Computed values

Crystal; Symmetry; System; Theory; Remark; Result; observed
C15 ZrMo2; Fd-3m; (211) surface; r²SCAN; -; γ_surf 2.82 J/m2; -
Bi3W2SbO12; P1; -; HSE; -; calculated band gap E_g 2.63 eV; -
HfCuAl; Amm2; -; r²SCAN; -; "largest atomic magnetic moment 0.52 μB; saturation magnetic polarisation J_s 0.22 T; magnitude of the spin polarization at the Fermi level 1 %; energy of the lowest non-ferromagnetic order relative to the ferromagnetic state 12 meV per magnetic atom"; -
Co5B16; Pmma, no. 51; -; r²SCAN; -; "modulus of rigidity (G) 187 GPa; modulus of elasticity 457 GPa"; -
Sn8TaNb7O28; Cm, no. 8; -; r2SCANh; -; calculated band gap E_g 2.53 eV; -
spinel cadmium indium oxide (1 0 0); Fd-3m, no. 227; -; r²SCAN; may be polar; γ_surf 1.47 J/m2; -
PdAu8Sc7S16; C2/m; -; r2SCANh; -; "largest atomic magnetic moment 0.42 μB; saturation magnetic polarisation J_s 0.00 T; energy of the lowest non-ferromagnetic order relative to the ferromagnetic state -4 meV per magnetic atom"; -
MgZnSeS; P3m1; -; r2SCAN+rVV10; -; "modulus of rigidity (G) 23 GPa; modulus of elasticity 61 GPa"; -
ZrNb3C4; Pm-3m; (100) surface; the study of adsorption in HSE06+D4 (starting from r2SCAN's structures); -; adsorption energy of hydrogen from HSE06 with the D4 dispersion correction -0.033 eV; -
Mn4N3 (1 0 0); I4/mmm, no. 139; -; r²SCAN; -; r2SCAN energy change on adsorption of H2O without dissociation -0.43 eV; -
Ta3Si2 (2 1 1); P4/mbm, no. 127; -; r²SCAN; -; electron work function 4.25 eV; -
FeRh6B3 (0 0 1); Cm, no. 8; -; r²SCAN; -; γ_surf 2.18 J/m2; -
Cd4Te3Se; Pmm2, no. 25; -; HSE06 with spin-orbit coupling where it matters, at 300 K; -; hole density-of-states effective mass (HSE06) 0.48 m₀; -
NiAuIn2; Fm-3m, no. 225; -; r²SCAN; -; "theoretical density 11.47 g/cm³; ΔE vs. competing phases 231 meV per atom; cohesive energy 3.24 eV atom⁻¹; DOS(E_F) 0.30 per eV per atom"; -
LaRhIn2; Cmcm; -; r²SCAN; -; bulk modulus B 81 GPa; -
CsIn5S8; C2/m, no. 12; -; r²SCAN; -; magnetization M 0.00 μ_B/atom; -
Ti2PTe2; R-3m, no. 166; -; r2SCAN+D4; -; "theoretical density 5.68 g/cm³; ΔE vs. competing phases -11 meV per atom; DOS(E_F) 0.39 per eV per atom"; -
Ge4Se9; Pca2_1, no. 29; Al replacing Ge (Al_Ge); r2SCAN+rVV10, against HSE06's band edges; -; "defect donor level below the conduction band edge 2.04 eV; acceptor charge transition level referenced to the VBM 0.49 eV; depth of the defect's deepest level from the nearer band edge 0.49 eV; defect emission peak energy 1.36 eV; classical energy barrier to non-radiative capture at the defect 1.07 eV"; -
O3-type Na3BiNi2O6; -; -; r2SCAN+U; -; "theoretical density 6.02 g/cm³; ΔE vs. competing phases -32 meV per atom"; -
FeNi5Al2; Cmmm, no. 65; -; r²SCAN; -; "modulus of rigidity (G) 88 GPa; modulus of elasticity 229 GPa"; -
lutetium oxyselenide (Lu2O2Se); P-3m1, no. 164; (01-11)-oriented surface; r²SCAN; -; γ_surf 0.74 J/m2; -
InGa4Sb5; R3m; -; r2SCAN+rVV10; -; "modulus of rigidity (G) 31 GPa; modulus of elasticity 78 GPa"; -
YBi15O24 (0 1 0); Pm, no. 6; -; r2SCAN+rVV10; may be polar; γ_surf 0.69 J/m2; -
Zr3GeO8; I-42m; -; r²SCAN; -; "theoretical density 5.97 g/cm³; cohesive energy 6.91 eV atom⁻¹"; -
GeSi15; P1, no. 1; -; HSE; -; "theoretical density 2.53 g/cm³; ΔE vs. competing phases 4 meV per atom"; -
antifluorite dimagnesium germanide; Fm-3m, no. 225; atoms: as cut; DD-RSH-CAM; -; bandgap calculated with the DD-RSH-CAM functional 0.49 eV; band gap 0.54 eV (polycrystal)
thortveitite-type scandium digermanate; C2/m, no. 12; interstitial S atom (S_i); r²SCAN; -; "partial atomic volume of a single added S atom 8.3 Å^3; ΔM_tot of the cell on adding one S atom 0.00 μB"; -
La6BiS4 (0 0 1); Cmcm, no. 63; alternative termination; r2SCAN+rVV10; -; γ_surf 0.94 J/m2; -
NbSbO4; Pbcn, no. 60; -; r²SCAN; -; "theoretical density 5.53 g/cm³; ΔE vs. competing phases 206 meV per atom; cohesive energy 5.49 eV atom⁻¹"; NbSbO4 (stibiocolumbite, Pna21): density 5.728 g/cm³ (calculated from X-ray cell)
Ca4Cu3Al; Cm, no. 8; -; r²SCAN; -; average energy of a set of vacancies 0.87 eV; -
Hf3Zn3O; Fd-3m; (100) surface; r²SCAN; -; γ_surf 1.84 J/m2; -
Bi2SnTe4; R-3m; -; vdW-DF-cx; -; "theoretical density 7.48 g/cm³; ΔE vs. competing phases 0 meV per atom"; density 7.49 g/cm³ (trigonal, calculated from lattice parameters)